A (01-13)-oriented surface of trigonal Ta2WC3 (tantalum tungsten carbide) [P-3m1] was studied in r2SCAN, where its electron work function equals 3.79 eV.
monoclinic K2Ba3Pd4O8 (potassium barium palladium oxide) [Pm] was studied in r2SCAN, where its mean atomic volume equals 18.5 A^3/atom.
orthorhombic TlBaF5 (thallium barium fluoride) [P2_12_12_1] was studied in evGW0 from r2SCAN, where its minimum vertical QP gap in eigenvalue-only self-consistent GW with fixed W (evGW0) equals 6.01 eV.
monoclinic CGaN3Zn [Cc] was studied in HSE06+D3, where its magnetic moment equals 0.00 μB/atom.
Within r2SCAN+rVV10, tetragonal copper thiophosphate [I-42m] (no spin) is found to have a mean atomic volume of 16.9 A^3/atom. Experimentally, Cu3PS4 (Pmn21) has a volume of 17.52 Å³/atom (diffraction).
orthorhombic Al3Cu2FeTe8Zn [Cmm2] was studied in HSE06, where its computed minimum direct band gap equals 1.16 eV and its computed band gap with SOC equals 0.95 eV.
La3GaP4 [P2/m] was studied in r2SCAN+rVV10, where its magnetic moment equals 0.00 μB/atom.
A (001)-oriented surface of tetragonal CaFeIrSi2 (calcium iron iridium silicide) [I-4m2] was studied in r2SCAN, where its surface energy γ equals 1.38 J/m^2.